Simulation summary

## Pt7 Sb2 Sn1 (space group I4/mmm, tetragonal)
HSEsol results
density of states N(E) averaged over approximately E_F ± 0.2 eV: 0.170 states/eV per atom

## L12 CrPt3 (space group Pm-3m, cubic), Cd substitutional on Pt, 1 in 24
PBEsol results
substitution energy E_sub: 0.40 eV

## wolframite-type ScTaO4
HSE06 results
calculated widest gap in the density of states around E_F: 5.758 eV
calculated energy gap between occupied and unoccupied states: 5.758 eV

## La1 O8 Sc1 V2 (space group I-4m2, tetragonal)
PBEsol+U results
volume per atom: 13.3 Å3/atom

## Al4 Cu1 Ni2 Pt1 (space group Pmmm, orthorhombic), neutral Cu on the Al site, 32-atom cell, from the pure elements
r²SCAN+rVV10 results
ΔE_f: 0.93 eV

## Cl1 In1 K6 Te4 (space group P63mc, hexagonal)
PET-OMat-S+D3(BJ) (machine-learned potential) results
E_f: -1.17 eV atom⁻¹

## Ba3 Fe1 O4 (space group R-3c, rhombohedral), Ga substitutional on Fe, 1 in 4
HSE06 results
remark: doubtful
total magnetization of the cell: 13 μB

## CrB-type MoB(100) slab, 7.8 Å film
AM05 results
work function: 4.06 eV

## C2 Ga2 Mo3 Ti1(11-20) slab (space group P3m1, trigonal), 7.6 Å film
PBEsol results
surface energy: 2.62 J m-2

## Al3 Ru1 Ta2(10-10) slab (space group P63/mmc, hexagonal), 4.4 Å film
optB88-vdW results
remark: doubtful: it includes the strain energy of another functional's geometry
surface energy: 2.10 J m-2

## wolframite InTaO4 (space group P2/c, monoclinic), La substitutional on Ta, 1 in 4
HSE06 results
remark: doubtful: this method may have relaxed the cell to another structure than the given one
calculated widest gap in the density of states around E_F: 2.680 eV
calculated energy gap between occupied and unoccupied states: 1.978 eV
highest spin magnetic moment among all atomic sites: 0.538 μB

## CV2 (space group P-3m1), Se substituting for C, 1 in 9
r²SCAN+SOC results
substitution energy E_sub: 3.77 eV

## Cu5 Sc6 Zn1 (space group Cmmm, orthorhombic)
WC results
remark: doubtful: it includes the strain energy of another functional's geometry
E_f: -0.27 eV atom⁻¹

## Hf1 N1 Zr2 (space group R-3m, rhombohedral)
HSE06 results
calculated bandgap energy: 0.00 eV

## Cl6 K2 Li1 Sc1 (space group I4/m, tetragonal), Tl substitutional on K, 1 in 10
PET-OMat-S+D3(BJ) (machine-learned potential) results
substitution energy E_sub: 2.01 eV

## ordered In0.75Ga0.25As(11-20) slab (space group P3m1, trigonal), 6.3 Å film
HISS+SOC results
calculated min. direct gap: 1.765 eV
measured: bulk In0.75Ga0.25As (alloy, F-43m): band gap 0.57 eV (13 K, photoluminescence)

## Na3VO3S (space group R3c), Cl substituting for S, 1 in 4
AM05 results
remark: doubtful: it includes the strain energy of another functional's geometry
substitution energy E_sub: 0.49 eV

## Al1 Ca1 Si1 Zn2, (100) thin film, about 12 Å thick ({100} on the underlying tetragonal axes)
HSEsol+SOC results
calculated bandgap energy: 0.00 eV

## Ag1 Sr2(001) slab (space group Pnma, orthorhombic), 11.1 Å film
LDA results
remark: doubtful: it includes the strain energy of another functional's geometry
surface energy: 0.53 J m-2

## Ba1 Cr2 O8 Tl2 (space group R-3m, rhombohedral), neutral missing O atom (2-fold site), 26-atom cell
DD-r²SCANH results
calculated energy gap between occupied and unoccupied states: 3.366 eV
total magnetization of the cell: 2 μB
highest spin magnetic moment among all atomic sites: 1.542 μB

## C3 Ga1 Ge1 N1 Si2 (space group Pm, monoclinic)
rev-vdW-DF2 results
hole effective mass (harmonic mean over directions): 0.571 m₀

## Eu1 Mo1 O4 (space group I41/a, tetragonal)
r2SCAN results
magnetization M: 1.17 Bohr magnetons per atom

## Cr3 W13 (space group Amm2, orthorhombic), Ti substitutional on W (site 2 of 7), 1 in 26
r²SCAN+rVV10 results
substitution energy E_sub: -0.66 eV

## Pd2 Pt4 V1(110) slab (space group C2/m, monoclinic), 7.0 Å film
optPBE-vdW results
calculated bandgap energy: 0.00 eV

## Se2 Te1 (space group C2/m, monoclinic), 2D slab, 2 layers
LDA results
hole effective mass (harmonic mean over directions): 0.291 m₀

## B2 NiMn
PBEsol results
lattice parameter along the a axis: 2.869 Å
measured: a = 2.97 Å (β, cubic, powder, precipitate isolated from aged Fe-Ni-Mn martensite, X-ray diffraction)

## Fe3W (space group Pm-3m)
r2SCAN results
remark: doubtful
orbital contribution to the magnetic moment of the most magnetic element: 0.052 μB

## ordered YTe0.125Se0.125S0.75 (space group Immm, orthorhombic)
PET-MAD-S 1.6 (machine-learned potential) results
E_f: -2.15 eV atom⁻¹

## As3 B5 Sb2 (space group C2, monoclinic)
HSE06 results
calculated bandgap energy: 1.62 eV

## B11 TiAg (space group P4/nmm), Zr substituting for Ti, 1 in 16
r²SCAN+SOC results
remark: doubtful: it includes the strain energy of another functional's geometry
substitution energy E_sub: 0.15 eV

## Cd3SSe2 (space group P31m)
HSE06 results
calculated widest gap in the density of states around E_F: 1.690 eV
calculated energy gap between occupied and unoccupied states: 1.690 eV

## Ni1 Pt1 Ru6 W4 (space group P1, triclinic)
optB88-vdW results
remark: doubtful: it includes the strain energy of another functional's geometry
energy of mixing ΔE_mix (reference states: W2Ru3Ni and W2Ru3Pt, both in space group Cm): -1.662 meV atom⁻¹